Calculated properties

* NiHf3Se6 [P63cm]: r2SCAN+rVV10 bulk modulus B 59 GPa
* tetragonal LaVO4 [I41/amd]: r2SCAN+U net magnetization 0.00 Bohr magnetons per atom
* CuTaO3 [R-3c]: r2SCANh calculated energy band gap 1.72 eV [experimental value: band gap = 2.23 eV (powder, diffuse reflectance)]
* Ta2VO6 [P42/mnm]: HSEsol calculated energy band gap 1.45 eV
* moissanite-6H (carborundum), (11-20) surface plane: DFT-r2SCAN ionization energy 5.59 eV [experimental value: SiC (phase not stated): ionisation energy = 6.46 eV (p-type; sum of electron affinity and band gap)]
* Au3NbTe4 [P-3m1]: DFT-HSE06 calculated energy band gap 0.00 eV
* La2Ti4O11 [P63/m]: DFT-r2SCAN mean atomic volume 11.3 A^3/atom
* Al2SiO5 [Pnnm], temperature: 600: DFT-HSE06 lattice thermal conductivity along the most conductive direction at 600 K from the Boltzmann transport equation with HSE06 6.85 W/(m·K), direction-averaged LTC in the isotopically pure limit at 600 K (phonon BTE at the HSE06 level) 5.35 W/(m·K), 4ph share of the total scattering rate of heat-carrying phonons at 600 K (HSE06 phonon BTE) 10.7 %, phonon mean free path at which the normalized cumulative κ_L reaches 0.5 (BTE with HSE06, T = 600 K) 18.6 nm, a-axis lattice thermal conductivity at 600 K (BTE, HSE06) 3.66 W/(m·K), lattice thermal conductivity along the b axis at 600 K from the Boltzmann transport equation with HSE06 5.47 W/(m·K)
* LiMg2TaN3F [Amm2]: DFT-r2SCAN high-frequency dielectric constant ε_∞ 6.77, wavenumber of the lowest optical phonon at the Γ point 137 1/cm, highest zone-centre vibrational frequency including the LO shift 785 1/cm, mean polar phonon frequency 175 1/cm
* LuCo4Sn3Sb9 [R3]: r2SCAN+rVV10 formation energy from the elements -0.18 eV atom⁻¹
* CaMg3Te4 [P-43m], temperature: 300: Boltzmann equation in PET-MAD, on a structure that the potential relaxed and DFT didn't proportion of lattice thermal conductivity due to interband phonon tunnelling at 300 K (Boltzmann transport, machine-learned interatomic potential) 2.36 %, MLIP-BTE ratio of four-phonon to total scattering for heat-conducting modes at T = 300 K 16.4 %, phonon MFP at 50% of cumulative κ_L at 300 K from the Boltzmann transport equation with an MLIP 54.7 nm, 300 K lattice thermal conductivity (LTC) along a from the Peierls–Boltzmann equation using a machine-learned potential 5.54 W/(m·K), lattice thermal conductivity κ_b at 300 K from BTE calculations with an ML potential 5.54 W/(m·K), lattice thermal conductivity κ_L in the c direction at 300 K from the phonon BTE with a machine learning interatomic potential 5.54 W/(m·K)
* MgSb2 [I4122]: DFT-HSE06 calculated E_g^dir 1.31 eV
* phenakite-type Be2GeO4, temperature: 300: DFT-r2SCAN maximum directional lattice thermal conductivity at 300 K from the Boltzmann transport equation with r2SCAN 42.88 W/(m·K), Tr(κ_L)/3 of the isotopically pure material at 300 K (BTE, r2SCAN functional) 34.45 W/(m·K), relative weight of four-phonon processes in the scattering of heat-conducting phonons at 300 K (r2SCAN Boltzmann transport) 3.0 %, mean free path above which phonons carry half of the heat at 300 K (Boltzmann transport, r²SCAN) 239.7 nm, BTE-calculated LTC along the a axis at 300 K using r2SCAN 27.61 W/(m·K), κ_lat,b (300 K, BTE, r2SCAN) 27.61 W/(m·K)
* LiMnF3 [P3c1]: r2SCAN+U mean atomic volume 11.4 A^3/atom
* Ag2NiO3 [C2/m]: r2SCAN+U net magnetization 0.00 Bohr magnetons per atom
* Ca4FeAl5Si6O24(OH)2 [Pm]: r2SCAN+U bulk modulus B 127 GPa
* Cu2SiTe3 [Cc], temperature: 900, bands: hse06, carriers: holes, doping: 19: strained cells' levels (r2SCAN, without spin-orbit coupling) hole deformation potential 2.3 eV
* LaCuO3 [Cmme], (011) surface plane: r2SCAN+U ionization energy 5.03 eV
* MgGa2GeN4 [I-42m]: r2SCAN+rVV10 formation energy from the elements -0.72 eV atom⁻¹
* Lu2PSe [I41/amd]: r2SCAN+rVV10 transport spin polarization (negative if minority spins dominate) 0.00 %, rms Fermi velocity 8.33 10⁵ m/s, min. plasma freq. over all directions 4.03 eV, product of bulk resistivity and electron mean free path 18.3 10⁻¹⁶ Ω m², minimum ρλ over the transport axes 16.2 10⁻¹⁶ Ω m², ρλ along the worst axis 24.4 10⁻¹⁶ Ω m²
* Sc2TcAl [Fm-3m]: DFT-r2SCAN bulk modulus B 115 GPa
* LiCr(TeO3)2 [I-42d]: r2SCAN+U net magnetization 0.30 Bohr magnetons per atom
* wurtzite BAs [P63mc], temperature: 300: r2SCAN+rVV10 lattice thermal conductivity κ_L in the c direction at 300 K from the phonon BTE with the r2SCAN functional 872.95 W/(m·K) [experimental value: BAs (zincblende, F-43m): thermal conductivity = 1200 W/(m K) (single crystal, two-step CVT growth)]
* gallium(III) phosphide, temperature: 300, mass of: P, mass: 74.9: Boltzmann equation in the hybrid HSE06, with P's mass set to 74.9 wave-like tunneling fraction of κ_L at 300 K from the HSE06 Boltzmann transport equation with one element's atomic mass altered 0.37 %, HSE06-BTE ratio of four-phonon to total scattering for heat-conducting modes at T = 300 K, with the mass of one atomic species altered 9.1 %, Λ_50% of κ_L accumulation (300 K, BTE, HSE06, one element's mass changed) 148.6 nm, κ_L along a at 300 K (HSE06 BTE, one element's mass changed) 58.04 W/(m·K), BTE-calculated LTC along the b axis at 300 K using the HSE06 hybrid functional with one element assigned a different mass 58.04 W/(m·K), c-axis lattice thermal conductivity κ_l at T = 300 K from Boltzmann transport with the HSE06 hybrid functional and a modified mass for one element 58.04 W/(m·K)
* bismuth pyrotitanate [Cc]: r2SCANh static dielectric constant ε_0 119.8 [experimental value: Bi2Ti2O7 (Fd-3m): static permittivity = 104]
* ZnSi3P2 [I-4m2]: HSE06 with spin-orbit coupling where it matters, at 300 K electron density-of-states effective mass (HSE06) 0.36 mₑ
* Ga4SnO8 [C2/m]: DFT-r2SCAN formation energy from the elements -2.03 eV atom⁻¹
* NbVN [P4/nmm], spin-orbit: if heavy: DFT-r2SCAN line resistivity at 8 nm linewidth and 300 K (square cross-section, r2SCAN with any spin-orbit coupling correction) 24.6 μΩ·cm
* α-beryllium dihydride [Ibam], (010) surface plane: DFT-r2SCAN surface energy per unit area 0.22 J m-2
* Sr4Bi3Br [Pm-3m]: r2SCAN+rVV10 polarised reflectance contrast ΔR at 555 nm 0 points
* CsCl-type CaHg: r2SCAN+rVV10 bulk modulus B 45 GPa
* Ruddlesden-Popper dicalcium manganate [I41/acd]: r2SCAN+U wavenumber of the lowest optical phonon at the Γ point 73 1/cm